* Ni3CuAl6 (P3m1): GGA-PBEsol volume 13.8 Å³ per atom
* CsY5S8 (C2/m), -1.2% biaxial strain in the (001) plane: HSE theoretical band gap 3.06 eV
* PbCd4Te5 (R3m): r²SCAN mean electron mass 0.17 electron masses
* Li6TeO6 (lithium orthotellurate) (R-3): B1WC theoretical smallest direct gap 5.196 eV
* NiBiNO (P4/nmm), P = 3 GPa: r²SCAN theoretical band gap 0.00 eV
* TaNiCo2 (P4/mmm): PET-OMat-S (machine-learned potential) volume 12.1 Å³ per atom
* HfTa2Cu3Zn6 (Cmm2): GGA-PBEsol (remark: without LO-TO splitting) top optical phonon 214 cm⁻¹
* SrAu4Sb4 (I4/m): HSE volume 27.9 Å³ per atom
* HfZrN2O (I4mm): B3PW91 theoretical band gap 3.22 eV
* ordered In0.6Al0.4P0.6As0.4 (R3m), -3.6% (0001) biaxial strain, out-of-plane dimension fixed: HSE theoretical band gap 1.38 eV
* BeSnPSb (Cc): r²SCAN lattice constant a 8.136 Å, lattice constant b 8.130 Å, lattice constant c 6.983 Å, density 4.922 g/cm³, mean distance to the nearest neighbour 2.351 Å, β of the conventional cell 125.0 °
* LaBiAl2O6 (P-3m1): GGA-PBEsol volume 13.1 Å³ per atom
* CuGeNS (R3m): r²SCAN (remark: doubtful: two programs disagree under PBEsol) refractive index at 589 nm 3.376, extinction coefficient at 193 nm 1.564
* K2PdO2 (Immm): PET-OMat-S (machine-learned potential) volume 16.9 Å³ per atom
* LiMgPdPb (F-43m): LDA density of states within about 0.2 eV of the Fermi level 0.268 states/eV per atom, mean Fermi velocity 9.619 10⁵ m/s
* NiCo2Pd (P3m1): r²SCAN density of states within about 0.2 eV of the Fermi level 0.795 states/eV per atom, mean Fermi velocity 3.767 10⁵ m/s, spin polarisation near the Fermi level -62.13 %, largest spin moment on one atom 1.998 μB, orbital moment of the most magnetic element 0.092 μB
* AsAuF6 (Fm-3m): SevenNet-l3i5 (machine-learned potential) (remark: without LO-TO splitting) top optical phonon 606 cm⁻¹
* Pb3MgS4 (Pmn2_1): PET-MAD-S 1.6 (machine-learned potential) (remark: without LO-TO splitting) top optical phonon 276 cm⁻¹
* PtSn (Pm-3m): GGA-PBEsol volume 18.4 Å³ per atom [experimental value: PtSn (P63/mmc): volume 19.81 Å³/atom (diffraction)]
* FeMnPtPd2Ni3 (Pm), at 6 GPa: r²SCAN density of states within about 0.2 eV of the Fermi level 0.715 states/eV per atom, spin polarisation near the Fermi level -58.93 %, largest spin moment on one atom 3.726 μB
* MoRu8 (I4/mmm): SevenNet-0 (machine-learned potential) energy of formation -0.04 eV per atom
* Zr3GeP (Cmcm): HSE density of states within about 0.4 eV of the Fermi level 0.471 states/eV per atom
* TiWO4 (C2/m): GGA-PBEsol volume 12.1 Å³ per atom
* Sr2NbN3 (C2/c): HSE03 theoretical smallest direct gap 3.193 eV
* α-SrSiO3 (C2/c), +1.2% uniaxial strain along [010]: r²SCAN energy relative to the unstrained cell 0.461 meV/atom, uniaxial stress, positive in tension 0.994 GPa
* MgLu2O4 (Cmce): mBJ mean electron mass 0.45 electron masses
* BiNiO3 (bismuth nickel oxide) (R-3c): r²SCAN lattice constant a 5.445 Å, lattice constant c 12.83 Å, density 9.550 g/cm³, mean distance to the nearest neighbour 2.019 Å, shortest distance from Bi to another atom 2.347 Å
* Sr2Pd4As3Bi (P-4m2): r²SCAN volume 21.3 Å³ per atom
* SrGe3Te4 (Pm): SCAN0 theoretical band gap 1.62 eV
* BAl4PSb4 (R3m): r²SCAN energy of formation -0.09 eV per atom
* PbGe3O8 (C2/m): GW (G₀W₀@PBE) theoretical smallest direct gap 1.504 eV
* CaNiO3 (P6_3mc): HSE volume 11.3 Å³ per atom